1. Y₂Se₂Te (space group Immm, orthorhombic), antimony replacing tellurium, 1 of 7 replaced: r2SCAN total spin moment m_s of the cell 1 μB, maximum local spin moment 0.502 μB
2. AgAu₄Mn (space group P4/mmm, tetragonal), (101) slab, 9.4-Å-thick slab: BEEF-vdW (remark: not the ground state; doubtful) D(E) averaged from about 0.2 eV below to about 0.2 eV above E_F 0.386 states/eV per atom, electron spin polarization in an energy window around E_F -18.03 %
3. In₅Te₆ (space group C2/m, monoclinic), neutral tellurium vacancy (site 2 of 2), periodic cell with 33 atoms: vdW-DF2 D(E) averaged from about 0.4 eV below to about 0.4 eV above E_F 0.308 states/eV per atom
4. W₅NbTa₂ (space group Pmm2, orthorhombic), neutral tungsten antisite on the niobium site, periodic cell with 32 atoms: r2SCAN average displacement of first-nearest-neighbor atoms away from the defect site -0.010 Å, maximum host-atom displacement 0.024 Å
5. ZnCdSeTe (space group Cc, monoclinic), (010) slab, 12.9-Å-thick slab: PBEsol surface energy σ 0.32 J/m2
6. In₂IrLa (space group Cmcm, orthorhombic): PET-OMat-S (machine-learned potential) formation energy per atom -0.59 eV/atom
7. Mn₃N₂ (space group P4/mmm, tetragonal): PBEsol D(E) averaged from about 0.4 eV below to about 0.4 eV above E_F 0.647 states/eV per atom, maximum local spin moment 2.435 μB [measured: Mn3N2 (I4/mmm): ordered moment 3.4 μB (for Mn, 11 K, neutron powder diffraction)]
8. magnetite (Fe₃O₄), lead replacing iron (4-fold site), 16.7% Pb-doped: LDA D(E) averaged from about 0.4 eV below to about 0.4 eV above E_F 0.658 states/eV per atom, electron spin polarization in an energy window around E_F -59.63 %, total spin moment m_s of the cell 22.32 μB, maximum local spin moment 4.013 μB